When undoped CuInS2 (I-42d) is measured, the band gap is 1.5 eV (optical absorption and thermoreflectance). According to HSE06, Ag substituting for Cu in CuAu-ordered CuInS2 [P-4m2] (12.5% Ag) has a calculated maximum gap around the Fermi energy of 1.178 eV and a calculated electronic gap between occupied and empty levels of 1.178 eV.

According to HISS, Pb6STe5 [P-1] has a calculated maximum gap around the Fermi energy of 1.243 eV and a calculated electronic gap between occupied and empty levels of 1.243 eV.

At the optB88-vdW level, the (100) TaFe2Pt surface [I-4m2] (slab thickness = 5.6 Å) shows a net spin moment of 1.1 μ_B/atom.

At the PBEsol level, the (10-10) Fe6SiGe2 surface [P-62m] (slab thickness = 11.2 Å) shows a mean NN distance of 2.349 Å, a separation of the film's two opposite outermost atomic planes of 9.736 Å and a shortest nearest-neighbor distance of 2.258 Å.

According to HSE06, Au incorporated on the Pd sublattice in Sc4RhPd2In [R-3m] (substituted fraction x = 1/8) has a near-Fermi-level density of states (DOS, window half-width ≈ 0.4 eV) of 0.442 states/eV per atom.

At the HSE06 level, Pd incorporated on the Nb sublattice in Nb3S4 [P63/m] (substituted fraction x = 1/12) shows a near-Fermi-level density of states (DOS, window half-width ≈ 0.4 eV) of 0.277 states/eV per atom.

According to HSE06, the (001) orthorhombic LuFeO3 surface [Pnma] (slab thickness = 10.1 Å) has a net spin moment of 1.0 μ_B/atom.

At the r2SCAN level, Sb incorporated on the Se sublattice (site 1 of 3) in ordered CdSe0.75Te0.25 [Pc] (substituted fraction x = 1/12) shows an energy of substitution of 2.4 eV.

According to PET-MAD-S 1.6 (machine-learned potential), ScHfN [P3m1] has an atomic volume of 16 A^3/atom.

At the HSE06 level, Cr substituting for Ti in rutile TiO2 [P42/mnm] (1 in 8) shows a cell parameter a of 4.556 Å, a c-axis length of 2.940 Å, a mean distance between the dopant and its 6 nearest neighbours of 1.913 Å and a relative change in mean atomic volume of -1.215 %.

In experiments on KOsF6 (R-3), the volume is 15.14 Å³/atom (diffraction). At the SevenNet-l3i5 (machine-learned potential) level, KOsF6 [R-3] shows an atomic volume of 16 A^3/atom.

At the PBEsol+DMFT level, V2GaC [P63/mmc] shows a largest screened d-shell local moment in the paramagnetic phase of 0.142 μB and a maximum short-time (τ = 0) d-shell moment of 1.794 μB.

At the SCAN+rVV10 level, a neutral Si-on-Cu antisite defect in BaCuSi [P213] (simulation box of 24 atoms) shows a near-Fermi-level density of states (DOS, window half-width ≈ 0.4 eV) of 0.511 states/eV per atom.

At the PBEsol level, the (0001) Rh3Ga2Al2 surface [R-3m] (slab thickness = 20.2 Å) shows a surface energy σ of 1.3 J m⁻².

At the PBEsol level, TaMo23Ir8 [I-4m2] shows a near-Fermi-level density of states (DOS, window half-width ≈ 0.4 eV) of 1.051 states/eV per atom.

According to r2SCAN+D3(BJ), BaCaRu2O8 [P-1] has a maximum spin magnetic moment on a single atom of 0.913 μB.